crystal  functional  V/N [Å³/atom]  expt.
cinnabar-type HgTe  revPBE  33.2  HgTe (F-43m): volume = 34.01 Å³/atom (diffraction)